At the RPBE level, the (104) tetragonal CuPd3Zn4 surface [No. 123] shows a H adsorption energy (RPBE) of -0.06 eV.

At the r²SCAN level, the (110) cubic GaRh2Ta surface [No. 225] (slab: large) shows an adsorption energy E_ads of H at the r2SCAN level of -0.70 eV, an energy of adsorption of CO (r²SCAN meta-GGA) of -1.833 eV and a r2SCAN adsorption energy of H relative to that of CO of 1.14 eV.

According to r²SCAN, cubic GeTe [Fm-3m] has a V/N of 27 A^3/atom. Experimentally, it has a volume of 27.16 Å³/atom (diffraction).

At the r2SCAN+rVV10 level, the (100) monoclinic AsCsEuTe3 surface [No. 14] shows a surface energy of 0.2 J/m².

At the r2SCAN+rVV10 level, BaBAsO5 [P3121] shows a modulus of rigidity (G) of 45 GPa and a Young's modulus E of 116 GPa.

According to G0W0 with the Bethe-Salpeter equation (from r2SCAN), alpha-Al2O4Sr has a calculated G0W0+BSE optical gap of 6.57 eV, a lowest direct exciton energy (G0W0+BSE) of 6.65 eV and a calculated binding energy of the exciton associated with the optical gap of 0.76 eV. As measured, Al2O4Sr (P21) has an optical gap of 6.5 eV (onset of fundamental absorption in VUV spectra).

At the r2SCAN+U level, monoclinic Ca15CrCu16O32 [No. 12] shows an enthalpy of formation of -2.0 eV/atom.

According to r²SCAN, the (111) orthorhombic CuSi2Y surface [No. 63] has a surface energy of 1.1 J/m².

According to r²SCAN, the (11-20) rhombohedral O12SnV6 surface [No. 148] (remark: perhaps lowered by a distortion) has a surface energy of 0.9 J/m².

According to HSE, monoclinic Cu2SSe2Sn [No. 9] has a calculated band gap Eg of 0.4 eV.

At the r2SCAN+D4 level, trigonal H2O6P2Zr [No. 164] shows an enthalpy of formation of -2.3 eV/atom.

According to r2SCAN+rVV10, orthorhombic Ge4Sr3Zn4 [No. 71] has a modulus of rigidity (G) of 44 GPa and a Young's modulus E of 106 GPa.

At the r²SCAN level, Cu2ZnGeTeS3 [P1] shows a net magnetic moment μ of 0.0 Bohr magnetons per atom.

At the r2SCAN+rVV10 level, orthorhombic GaLa3O6 [No. 36] shows an enthalpy of formation of -3.4 eV/atom.

At the r2SCAN+rVV10 level, trigonal In3N2Y9 [No. 164] shows a Wulff shape elongation of 1, a flatness of the minimum-surface-energy crystal shape of 1.08, an area fraction of the dominant facet family in the Wulff shape of 35 %, a Wulff-averaged surface energy of 1.273 J/m², a formation energy of a 5 nm nanoparticle of -0.695 eV/atom and a particle sphericity from the Wulff construction of 0.95.

At the the study of a defect (r2SCAN+rVV10, against HSE06's band edges, with one trapped carrier's self-interaction removed) level, a substitutional zinc impurity at the indium site (Zn_In) in monoclinic In2Se5 [No. 12] shows a ΔHf of the defect at EF = E_VBM + Eg/2 in its most favorable growth limit of -0.12 eV.

At the optB86b-vdW level, rhombohedral DyH2I [No. 166] shows a mass density of 6.93 g/cc and a signed distance to the hull of all other phases (positive above) of -1 meV per atom.

According to r2SCAN+rVV10, hexagonal Ge3Zr5 [No. 193] has a modulus of rigidity (G) of 83 GPa and a Young's modulus E of 205 GPa.

According to r2SCAN+D4, orthorhombic LaS3 [No. 63] has a modulus of rigidity (G) of 29 GPa and a Young's modulus E of 73 GPa.

At the r2SCAN+rVV10 level, Tl2BiTe3 [Immm] shows an enthalpy of formation of -0.3 eV/atom.

At the r2SCAN+U+rVV10 level, the (11-1) monoclinic GeNiO3 surface [No. 15] shows a surface energy of 1.5 J/m².

At the r2SCAN+rVV10, against HSE06's band edges level, Bi on Te's site in HgZn3Te4 [Pmn21] shows a donor level below the CBM of 1.58 eV, an acceptor ionization energy of 0.46 eV and a distance of the deepest charge transition level from the closer band edge of 0.46 eV.

At the optB86b-vdW level, rhombohedral AlAsO3 [No. 148] shows a V/N of 13 A^3/atom.

At the a Pourbaix diagram (r2SCAN, with tabulated energies of ions and oxides) level, monoclinic GdLu3S6 [No. 11] (pH: 7) shows an aqueous decomposition free energy ΔG_pbx at 1.23 V and pH 7 of 5.45 eV/atom, a fraction of non-O, non-H atoms dissolved or released as gas at pH 7 and 1.23 V of 100 % and a volume of oxygen-bearing solid decomposition products relative to the original volume at 1.23 V and pH 7 of 0.0.

According to r²SCAN, a neutral zinc monovacancy (V_Zn) in cubic PtTiZn2 [No. 216] has a net moment change per monovacancy (ΔM_vac) of 0.00 μ_B.

At the r²SCAN level, rhombohedral BiCsTe2 [No. 166] shows a modulus of rigidity (G) of 15 GPa and a Young's modulus E of 38 GPa.

According to r2SCAN+rVV10, the (112) surface of La16Pd15SnSb32 [I-42m] has a surface energy of 0.9 J/m².

At the r2SCAN+rVV10 level, rhombohedral Cl6NaU [No. 146] shows a mass density of 3.40 g/cc, a signed distance to the hull of all other phases (positive above) of -35 meV per atom and an energy of cohesion of 3.93 eV/atom.

According to r²SCAN, CuZnGaSe3 [Cm] has a V/N of 22 A^3/atom.

At the r²SCAN level, orthorhombic B2FeMn [No. 38] shows a net magnetic moment μ of 1.1 Bohr magnetons per atom. When B2FeMn (alloy, Pnma) is measured, the saturation moment per atom is 0.6816 μB (magnetometry).

According to RPBE, the (100) tetragonal Al4Mg8Sr surface [No. 139] has a H adsorption energy (RPBE) of -0.22 eV.

At the HSE level, Nd3HoZr4O14 [R-3m] (remark: 4f levels left out) shows a calculated band gap Eg of 4.9 eV.